compound; space group; case; functional; remark; result; measured
cubic SnO2; Fd-3m, no. 227; (001) surface plane, 9.0 Å film; LAK; -; ionization potential (IP) 6.53 eV; SnO2 (rutile, P42/mnm): ionisation energy 8.5 eV
tetragonal VWGe4; P4/mmm, no. 123; (110) surface plane, 4.6 Å film; PBEsol; -; workfunction 4.56 eV; -
tetragonal SrBe2PAs; I4mm, no. 107; neutral vacancy on the beryllium sublattice, 25-atom cell; mTASK; doubtful: the moment doesn't fit the electron count, so bands are partly filled on this k-mesh; "cell spin magnetic moment 0.732 μ_B; maximum spin magnetic moment on a single atom 0.082 μ_B"; -
KAgSe; P4/nmm; (100) surface, 13.3 Å film; PBEsol; -; theoretical band gap Eg 0.50 eV; -